GGA-PBEsol gives SrMg$_2$Zn$_2$Ga$_2$ (#166) (remark: without LO-TO splitting) a highest phonon wavenumber at q = 0 (without LO–TO splitting) of 248 cm-1. r²SCAN+D3(BJ)-ATM gives RaSr$_2$Se$_3$ (#164) (remark: without LO-TO splitting) a highest phonon wavenumber at q = 0 (without LO–TO splitting) of 181 cm-1. r²SCAN gives MgScIrPt (F-43m) (remark: without LO-TO splitting) a highest phonon wavenumber at q = 0 (without LO–TO splitting) of 308 cm-1. HSE predicts that zinc-blende SiGe (F-43m) (+1.5% uniaxial strain along [110]) (remark: without LO-TO splitting) has a highest phonon wavenumber at q = 0 (without LO–TO splitting) of 422 cm-1. Measurements on Si0.5Ge0.5 (diamond-type random alloy, Fd-3m) find a highest zone-centre phonon of 490 cm⁻¹ (film, 300 K, Raman scattering). r²SCAN predicts that MgAl$_2$O$_4$ spinel (-1% biaxial strain in the (110) plane) (remark: without LO-TO splitting) has a highest phonon wavenumber at q = 0 (without LO–TO splitting) of 788 cm-1. When unstrained MgAl2O4 (cubic spinel, Fd-3m) is measured, the highest zone-centre phonon is 768 cm⁻¹ (single crystal, confocal Raman). r²SCAN+rVV10 gives h-BN (P63/mmc) (+1.2% shear strain between [11-20] and [0001]) (remark: doubtful: differences from other cells or methods may come from unequal k-meshes, smearings or other settings; without LO-TO splitting) a highest phonon wavenumber at q = 0 (without LO–TO splitting) of 1371 cm-1. In the lab, unstrained BN (hexagonal, AA' stacking, P63/mmc) shows a highest zone-centre phonon of 1366 cm⁻¹ (Raman spectroscopy). PET-MAD-S 1.6 (machine-learned potential) gives Ga3Al2AsSb4 (R3m) (remark: without LO-TO splitting) a highest phonon wavenumber at q = 0 (without LO–TO splitting) of 328 cm-1. PET-OMAD-S (machine-learned potential) predicts that MoIr$_2$Al (#123) (remark: without LO-TO splitting) has a highest phonon wavenumber at q = 0 (without LO–TO splitting) of 369 cm-1. PET-OMat-S (machine-learned potential) gives CuHg$_2$GaTe$_4$ (#121) (remark: without LO-TO splitting) a highest phonon wavenumber at q = 0 (without LO–TO splitting) of 177 cm-1. r²SCAN gives ScHfMo$_4$ (#216) (at 2.5 GPa) (remark: without LO-TO splitting) a highest phonon wavenumber at q = 0 (without LO–TO splitting) of 329 cm-1. GGA-PBEsol gives AgAl3As2Te2 (P-4m2) (+1.6% biaxial strain in the (100) plane, other dimensions held) (remark: without LO-TO splitting) a highest phonon wavenumber at q = 0 (without LO–TO splitting) of 359 cm-1. r²SCAN gives HgSe (#154) (-1.5% uniaxial strain along [1-100]) (remark: without LO-TO splitting) a highest phonon wavenumber at q = 0 (without LO–TO splitting) of 227 cm-1. Experimentally, unstrained HgSe (F-43m) has a highest zone-centre phonon of 133 cm⁻¹ (90 K, Raman scattering).